Simulation summary

At the HSEsol level, Ba2P2S6 (space group P2_1/c) shows a magnetic moment of 0.00 μB/atom.
At the r2SCAN+rVV10 level, V2O(PO4) (space group I41/amd) shows a magnetic moment of 0.62 μB/atom. Experimentally, VP0.5O2.5 (alloy, C2/c) has a saturation moment per atom of 0.0675 μB (2 K, magnetisation).
At the r2SCAN+U+rVV10 level, tetragonal RbCrF3 perovskite (space group I4/mcm) shows a magnetic moment of 0.00 μB/atom.
At the r2SCAN level, NaCu2Ti2Te4 (space group R3m) shows a magnetic moment of 0.33 μB/atom.
According to r2SCAN, ThCN (space group C2/c) has a magnetic moment of 0.00 μB/atom.
At the r2SCAN+D4 level, C4H8O5S (space group Cm) shows a magnetic moment of 0.00 μB/atom.
At the r2SCAN+U level, MgMnGe2O6 (space group C2/c) shows a magnetic moment of 0.00 μB/atom.
According to HSE06, KCu3O2 (space group P-3m1) has a magnetic moment of 0.00 μB/atom.